formula & space group & system & method & remark & result & measured \\
\hline
4H-zinc(II) sulfide & - & uniaxial [11-20] strain of -1.2% & LDA & - & cell volume per atom 18.9 Å3/atom & unstrained ZnS (4-layer polytype, P63mc): volume = 19.81 Å³/atom (diffraction) \\
monoclinic Al$_3$Ag & P2$_1$/m & - & LDA & - & cell volume per atom 15.9 Å3/atom & - \\
trigonal ordered Ba$_{0.5}$Sr$_{0.5}$AgSb & P-3m1 & - & HSE06 & - & a-axis length 4.833 Å; unit cell dimension c 8.971 Å; volumetric mass density 6.261 g/cc; ⟨d$_{NN}$⟩ 3.045 Å; average distance between Sb and its 3 nearest neighbours 2.792 Å & - \\
SiGe3S6Se2 & P1 & - & PET-MAD-S 1.6+D3(BJ) (machine-learned potential) & doubtful: it relaxed to a cell whose proportions differ from the given one's by over 8% & polycrystalline shear modulus in the Voigt-Reuss-Hill approximation 6.74 GPa; polycrystalline Young's modulus (Hill) 17.49 GPa; highest zone-center phonon frequency of the computed cell 548.2 cm-1; mixing energy relative to Si$_2$S$_3$Se and Ge$_2$S$_3$Se in the Cm structure 2.432 meV atom⁻¹; ν$_H$ 0.297 & - \\
copper & - & - & HSE12 & - & computed band gap 0.00 eV & band gap = 0 eV (a metal, no gap) \\
GaAl2NP2 & P3m1 & - & PBEsol & - & cell volume per atom 16.9 Å3/atom & - \\
monoclinic NbMnSc$_2$O$_7$ & Cm & - & r²SCAN & - & cell volume per atom 13.5 Å3/atom & - \\
orthorhombic Al$_4$Ni$_3$Ag & Cmmm & - & PBEsol & - & cell volume per atom 12.7 Å3/atom & - \\
rhombohedral ordered Cs$_2$S$_{0.5}$Te$_{0.5}$ & R-3m & - & HSE06 & - & average electron effective mass 0.34 m₀ & - \\
cubic Mg$_4$P$_6$Sb$_{12}$S & I-43m & - & LDA & - & D(E) averaged from about 0.4 eV below to about 0.4 eV above E$_F$ 0.419 states/eV per atom & - \\
Ta2MoCo & P4/mmm & - & EAM (force field) & - & cell volume per atom 15.6 Å3/atom & - \\
rhombohedral Ga$_2$InB$_2$P$_5$ & R3m & - & PET-MAD-S 1.6 (machine-learned potential) & - & cell volume per atom 17.6 Å3/atom & - \\
Pb2BiInS5 & Cmc21 & - & r²SCAN & - & computed band gap 1.67 eV & - \\
orthorhombic MoV$_3$ & Immm & - & PBEsol & - & bulk elastic modulus 216 GPa & - \\
trigonal Nb$_2$YKCs$_2$O$_8$ & P3m1 & - & SevenNet-l3i5 (machine-learned potential) & - & bulk elastic modulus 37 GPa & - \\
tetragonal NiIr$_2$W & I4/mmm & - & r²SCAN & - & lowest zone-centre optic mode frequency (negative when imaginary) 128.2 cm-1 & - \\
cubic AuNbTaHf & F-43m & - & HSEsol+SOC & - & D(E) averaged from about 0.2 eV below to about 0.2 eV above E$_F$ 0.736 states/eV per atom; avg. Fermi velocity v$_F$ 3.855 10⁵ m/s & - \\
orthorhombic AgBaO$_2$ & Cmmm & - & r²SCAN & - & heat of formation -1.51 eV atom⁻¹ & - \\
trigonal Ga$_3$PSb$_2$ & P3m1 & - & r2SCAN+D3(BJ) & - & D(E) averaged from about 0.2 eV below to about 0.2 eV above E$_F$ 0.031 states/eV per atom & - \\
orthorhombic Ni$_2$Te & Cmcm & +1% (010) biaxial strain & rMS-RPBEl & - & D(E) averaged from about 0.2 eV below to about 0.2 eV above E$_F$ 1.083 states/eV per atom & - \\
trigonal SnMgS$_2$ & P3m1 & - & revM06 & - & computed band gap 3.47 eV & - \\
tetragonal La$_2$Pd$_2$PBiO$_2$ & P4mm & - & r²SCAN & - & a-axis length 4.235 Å; unit cell dimension c 8.832 Å; volumetric mass density 7.996 g/cc; ⟨d$_{NN}$⟩ 2.431 Å & - \\
orthorhombic Ga$_2$ScN$_3$ & Imm2 & - & PBEsol & - & lowest zone-centre optic mode frequency (negative when imaginary) 162.1 cm-1; mean high-frequency relative permittivity 6.420; n$_∞$ (orientational average) 2.534 & - \\
tetragonal AgK$_2$NaO$_2$ & I4/mmm & - & PBEsol & - & cell volume per atom 20.9 Å3/atom & - \\